r²SCAN+D3(BJ) run on MgPd2Ag (space group Fm-3m) finished: electronic density of states near the Fermi level (within about 0.2 eV) = 0.185 states/eV per atom, energy relative to the P4/mmm phase = 7.06 meV/atom
r2SCAN run on Ga4Al3P2As5 (space group Imm2) finished: unit-cell parameter a = 3.970 angstrom, lattice constant b = 3.970 angstrom, cell length c = 39.23 angstrom, ρ_calc = 4.278 g/cm^3, avg. NN distance rNN = 2.421 angstrom
r2SCAN run on GaAl3AsSb3 (space group P3m1) finished: volume per atom = 27.9 Å³/atom
HSE06 run on NiWO4 (space group P2/c), under 8 GPa pressure finished: magnetic moment = 0.33 μB per atom
MACE-MPA-0 (machine-learned potential) run on SrCaSSe (space group R3m) finished: stiffness matrix element C44 = 37.15 GPa, Poisson's ratio (Voigt–Reuss–Hill average) = 0.229, isotropic aggregate VP = 4.998 km/s, transverse elastic wave velocity in the polycrystal = 2.962 km/s, Debye temperature ΘD from the average sound velocity = 324.8 K
r2SCAN run on Ba4Sn3O10 (space group I4/mmm) finished: volume per atom = 15.1 Å³/atom
PBEsol run on NpIr2Ge2 (space group I4/mmm) (remark: without LO-TO splitting) finished: highest optical phonon frequency at Γ = 295 cm^-1
HSE06 run on BaAgAlF6 (space group P312) finished: calculated band gap = 5.09 eV
r2SCAN run on W2Ru7Co (space group P3m1) finished: electronic density of states near the Fermi level (within about 0.2 eV) = 0.853 states/eV per atom, degree of spin polarisation around EF = -3.14 %, largest atomic spin magnetic moment = 1.526 Bohr magnetons
GLLB-SC run on MgHgCdS3 (space group P3m1) finished: calculated band gap = 1.82 eV
bond-order (force field) run on wurtzite GaAs (space group P63mc), +5.4% shear strain between [0001] and [1-100] finished: elastic strain energy = 7.742 meV/atom, shearing stress = 2.014 GPa
PBEsol run on Mg4ZnGa (space group P4/mmm), uniaxial strain ∥ [100]: +1.5% finished: volume per atom = 19.6 Å³/atom
M08-SO run on SrCuSF (space group P4/nmm), uniaxial strain ∥ [001]: -2.4% finished: calculated band gap = 5.43 eV; vs lab value: unstrained SrCuSF (P4/nmm): band gap = 3.1 eV
PET-OMat-S (machine-learned potential) run on V3Zn (space group Pm-3m) finished: volume per atom = 13.6 Å³/atom
BEEF-vdW run on Sc4Pt2PdNi (space group R-3m) finished: electronic density of states near the Fermi level (within about 0.2 eV) = 0.697 states/eV per atom
HSE06 run on AgMg5 (space group I4/mcm) finished: volume per atom = 22.8 Å³/atom
PET-OMat-S (machine-learned potential) run on FePd2Co2Pt4 (space group Cm) finished: volume per atom = 14.3 Å³/atom
PBEsol run on Ta3Pd (space group Cmcm) finished: frequency of the lowest Γ-point optical mode (negative values denote imaginary frequencies) = 52.50 cm^-1
GW (G0W0 from HSE06) run on LiBiSi2O6 (space group R3) finished: calculated band gap = 5.43 eV
PBEsol run on Ta6Al7 (space group R-3m), uniaxial strain ∥ [11-20]: -1% finished: electronic density of states near the Fermi level (within about 0.4 eV) = 0.583 states/eV per atom, elastic strain energy = 1.340 meV/atom, axial stress under uniaxial loading (tensile positive) = -2.712 GPa
PET-OMat-S (machine-learned potential) run on V4CrCo3 (space group P4/mmm) finished: G_VRH = 70.24 GPa, E_VRH = 188.4 GPa, stiffness matrix element C11 = 275.2 GPa, stiffness matrix element C12 = 150.8 GPa, stiffness matrix element C13 = 164.5 GPa, stiffness matrix element C33 = 268.4 GPa
SCAN run on C2H5O3Re (space group P21/c), under 4.5 GPa pressure finished: calculated lowest direct bandgap = 3.794 eV
r²SCAN+D3(BJ) run on C6N6O3 (space group P21) finished: me* = 2.65 m₀
r²SCAN+D3(BJ) run on In2H2FBr3 (space group P3m1) finished: harmonic average of the effective mass of holes over crystal directions = 2.099 m₀